DFT results

At the LDA level, ordered Sn0.5Ge0.5Se (space group Pmn21) (+1.2% (010) biaxial strain) shows an atomic volume of 24.1 Å³/atom. According to SevenNet-0+D3(BJ) (machine-learned potential), CaPbSn2O6 (space group P4/mmm) has an atomic volume of 13.5 Å³/atom. According to PBE, delafossite CuAlO2 (space group R-3m) (-1.2% biaxial strain in the (0001) plane) has an atomic volume of 10.1 Å³/atom. As measured, unstrained CuAlO2 (R-3m) has a volume of 10.04 Å³/atom (diffraction). According to PET-OMat-S (machine-learned potential), Mg2SSe (space group P3m1) (at 6 GPa) has an atomic volume of 22.6 Å³/atom.